Crystal; Space group; System; Method; Remark; Result; measured
cubic PbFeBa2O6; Fm-3m, No. 225; -; PBEsol+U; not the ground state; cell volume per atom 13.8 Å³ per atom; -
orthorhombic IrMoNb2O8; Imm2, No. 44; -; MS1; doubtful: the gap is so narrow that the bands may be crossed or inverted; theoretical band gap Eg 0.14 eV; -
trigonal ZrNb2SeTe5; P3m1, No. 156; +1.2% isotropic strain within the (0001) plane; vdW-DF-cx; -; average DOS within approximately ±0.2 eV of the Fermi level 0.680 states/eV per atom; -
orthorhombic Au3AgNi2Cr2; Fmmm, No. 69; -; HSE06 hybrid DFT; -; net spin moment 1.41 μB per atom; -
tetragonal Ga3Zn; P4/mmm, No. 123; +1.5% uniaxial strain parallel to [110]; MACE-MPA-0 (machine-learned potential); doubtful: it relaxed to a cell whose proportions differ from the given one's by over 8%; "E_strained − E_unstrained 0.203 meV per atom; applied uniaxial stress (σ > 0 for tension) 0.227 GPa"; -
tetragonal Rh4YSi6; I-42m, No. 121; -; MS0; -; enthalpy of formation -0.60 eV/atom; -
NbCo2Pt; Fm-3m; -; TM; -; "average DOS within approximately ±0.2 eV of the Fermi level 1.516 states/eV per atom; Fermi-surface average of vF 2.375 10⁵ m/s; spin polarization near the Fermi level -22.70 %; largest atomic spin magnetic moment 1.394 μB"; -
orthorhombic TaTi5; Amm2, No. 38; -; HSE06 hybrid DFT; -; theoretical band gap Eg 0.00 eV; -
monoclinic NbScLu2O7; Cm, No. 8; -; DFT (PBEsol); doubtful: two programs disagree under PBEsol; electron effective mass m* 2.80 m_0; -
trigonal ZnCoSr2O2S2; P3m1, No. 156; -; MACE-MPA-0 (machine-learned potential); -; cell volume per atom 19.3 Å³ per atom; -
Co3Ni4; R3; +3% shear strain between [1-100] and [0001]; WC; -; "average DOS within approximately ±0.2 eV of the Fermi level 1.118 states/eV per atom; spin polarization near the Fermi level -71.72 %; largest atomic spin magnetic moment 1.645 μB"; -
FeSeO; P21/c; at 20 GPa; PBEsol+DMFT; -; largest unscreened (instantaneous) d-shell local moment 1.321 μB; -
cubic Ba2NaO6At; Fm-3m, No. 225; -; DFT (PBEsol); -; "minimum optical phonon frequency ω_min at the Γ point (imaginary modes negative) -95.01 cm^-1; Δn (ne − no) 0.000"; -
hexagonal Ni7Pd; P-6m2, No. 187; -; DFT (PBEsol); -; "lattice constant a 4.990 Å; c-axis lattice parameter 4.086 Å; theoretical density 9.749 g cm⁻³; average nearest-neighbor distance ⟨dNN⟩ 2.466 Å"; -
tetragonal CuNa5O2Te; P4/mmm, No. 123; +2.4% shear deformation between [100] and [001]; DD-r²SCANH; -; theoretical direct gap Eg,dir 3.825 eV; -
orthorhombic Ni2W3Ta; Cmmm, No. 65; -; r2SCAN meta-GGA; -; Debye temperature (elastic) 342.6 K; -
monoclinic Fe2P2O7 (ferrous pyrophosphate); C2/m, No. 12; +1% uniaxial strain parallel to [010]; DFT (PBEsol); doubtful: the gap is so narrow that the bands may be inverted; reciprocal of the direction-averaged inverse hole effective mass 5.194 m_0; -
rhombohedral Al4CoNi2; R-3m, No. 166; -; EAM (force field); without LO-TO splitting; highest-frequency Γ mode without LO–TO splitting 265 cm^-1; -
orthorhombic Ag4Pd3Mn; Immm, No. 71; spin-paired calculation; optB88-vdW; -; average DOS within approximately ±0.4 eV of the Fermi level 1.201 states/eV per atom; -
PtGe3SSe3; Cm; -; PBEsol+U; -; cell volume per atom 22.1 Å³ per atom; -
paramontroseite vanadium dioxide; -; -; PET-OMat-S (machine-learned potential); doubtful: it relaxed to a cell whose proportions differ from the given one's by over 8%; cell volume per atom 11.3 Å³ per atom; volume 11.21 Å³/atom (diffraction)
cubic Al2AgCo; Fm-3m, No. 225; 10 GPa; SCAN; -; "average DOS within approximately ±0.2 eV of the Fermi level 0.535 states/eV per atom; Fermi-surface average of vF 5.487 10⁵ m/s"; -
tetragonal Al3Ni4Ta; P4/mmm, No. 123; -; r2SCAN meta-GGA; -; "theoretical density 8.385 g cm⁻³; average nearest-neighbor distance ⟨dNN⟩ 2.490 Å; lattice constant a 2.829 Å; c-axis lattice parameter 12.29 Å; average distance from the Ni site to its 14 nearest neighbors 2.690 Å"; -
AlSn2NbO6; Amm2; -; MACE-MPA-0 (machine-learned potential); doubtful: it relaxed to a cell whose proportions differ from the given one's by over 8%; enthalpy of formation -2.20 eV/atom; -